First-principles data

Compound; Space group; Case; Theory; Remark; Result; expt.
BaCdOSe; Cmcm; -; DFT-LDA; -; hole mass (harmonic mean over directions) 0.389 m_e; -
TlTi₅S₈; C2/m; +1.2% biaxial strain in the (001) plane; GGA-PBEsol; -; volume 18 Å³/atom; -
Ba₂AlNbO₆; P4/mmm; -; r²SCAN; doubtful; electron effective mass 0.45 m_e; -
ordered W₀.₅Mo₀.₅Se₁.₅Te₀.₅; P3m1; at 1.5 GPa; PBE+D3(BJ); -; change in volume -2.665 %; -
Sc₃TlN; Pm3̄m; -; GGA-PBEsol; -; bulk modulus 116 GPa; -
PbCaHf₂O₆; P4/mmm; at 6 GPa; GGA-PBEsol; -; hole mass (harmonic mean over directions) 0.500 m_e; -
Cd₆SeSTe₄; P3; +1.2% uniaxial strain along [1-100]; r²SCAN; -; "hole mass (harmonic mean over directions) 0.257 m_e; energy relative to the unstrained cell 0.521 meV/atom; uniaxial stress, positive in tension 0.471 GPa"; -
Li₂AgHF₂; P3̄m1; -0.75% biaxial strain in the (0001) plane; GGA-PBE; -; calculated band gap 0.0 eV; -
Sr₃HfSn₂O₉; P4/mmm; -; r²SCAN; -; volume 14 Å³/atom; -
InAl₂P₂As; P3m1; -; PW91; doubtful; electron effective mass 0.13 m_e; -
Li₂MnCl₄; Cmmm; on the lattice of Li2CoCl4; GGA-PBEsol; -; largest spin moment on one atom 4.275 μB; -
GaAlO3; Cm; -; GGA-PBEsol; -; volume 10 Å³/atom; -
InCr₂FeO₄Br₄; -; two-dimensional (2D) nanosheet, on the lattice of InCr2FeO4Cl4; GGA-PBE; -; magnetic moment 0.9 μB/atom; -
ordered BaHf₀.₅Zr₀.₅O₃; P4/mmm; -2.4% biaxial strain in the (110) plane, other dimensions held; GGA-PBEsol; doubtful; hole mass (harmonic mean over directions) 1.219 m_e; -
YRuBi; F-43m; -; GGA-PBE; -; "elastic constant C44 27.97 GPa; Poisson's ratio (Hill average) 0.334; longitudinal speed of sound in a polycrystal 3.876 km/s; transverse speed of sound in a polycrystal 1.937 km/s; elastic Debye temperature 222.4 K"; -
tetragonal Pt₂Si; -; -; r²SCAN; -; volume 15 Å³/atom; volume = 15.49 Å³/atom (diffraction)